Within GGA-PBEsol, L12 LuPt3 [Pm-3m, #221] is found to have a V/N of 16.3 Å^3/atom. Experiment gives LuPt3 (Pm-3m) a volume of 16.33 Å³/atom (diffraction).
rock-salt barium telluride (on the r2SCAN+rVV10 structure) was studied in DD-RSH-CAM with spin-orbit coupling, where its theoretical VBM–CBM gap equals 2.47 eV.
cubic diamond (carbon) was studied in vdW-DF3-opt2, where its theoretical Eg (direct) equals 5.63 eV. As measured, it has a smallest direct gap of 7.3 eV (diamond).
ceria (CeO2) was studied in RPBE, where its E_f equals -3.25 eV atom⁻¹. In the lab, it shows a formation enthalpy of -1088.7 kJ/mol (cerianite, 298.15 K).
Within RPBE, under hydrostatic pressure, ilmenite FeTiO3 [R-3] is found to have a bulk modulus B0 of 145 GPa. Experimentally, it has a bulk modulus of 170 GPa (ilmenite, refined with K' = 8).
Within GGA-PBEsol, orthorhombic beryllium silicon nitride is found to have a bulk modulus B0 of 228 GPa.
marcasite-type ruthenium diantimonide was studied in vdW-DF-cx, where its longitudinal acoustic velocity (vL) equals 5.15 km/s, its S-wave velocity VS equals 3.04 km/s and its ΘD equals 358 K. When RuSb2 (Pnnm) is measured, the Debye temperature is 359 K (single crystal, calorimetric, specific heat).
Within LC-ωPBE, Zn2MoO4(TeO3) [P21, #4] (on the r2SCAN structure) is found to have a theoretical Eg (direct) of 10.14 eV.
scheelite-type strontium molybdate was studied in r²SCAN0, where its high-frequency dielectric constant equals 3.22.
BaCuSeF [P4/nmm, #129] was studied in BEEF-vdW, where its theoretical Eg (direct) equals 1.50 eV. As measured, it has a band gap of 3.0 eV (P4/nmm, 298 K, bulk, undoped).
natalyite (NaVSi2O6) was studied in vdW-DF-cx, where its E_f equals -2.61 eV atom⁻¹.
rock-salt HfN [Fm-3m] was studied in optB86b-vdW, where its E_f equals -1.91 eV atom⁻¹. As measured, HfN (Fm-3m) has a formation enthalpy of -88.2 kcal/mol (B1, 298 K).
tetragonal cesium superoxide [I4/mmm, #139] was studied in HSEsol, where its spin magnetic moment μS on the oxygen atom equals 0.30 μ_B.
Bi2MoO6 [P21/c] was studied in r²SCAN+D3 (remark: D3 may have made this false), where its theoretical VBM–CBM gap equals 2.73 eV. In experiments on Bi2MoO6 (orthorhombic, Pca21), the band gap is 2.74 eV (powder, UV-vis diffuse reflectance).
Within LDA, NaBH4 [P42/nmc] is found to have a theoretical Eg (direct) of 5.81 eV.
Within PET-OMat, harmonic, on a structure that the potential relaxed and DFT didn't, KTaO3 [Pm-3m] (remark: without LO-TO splitting) is found to have a highest Γ-point phonon frequency of 509 1/cm. Experiment gives it a highest zone-centre phonon of 546 cm⁻¹ (single crystal, 300 K, hyper-Raman scattering).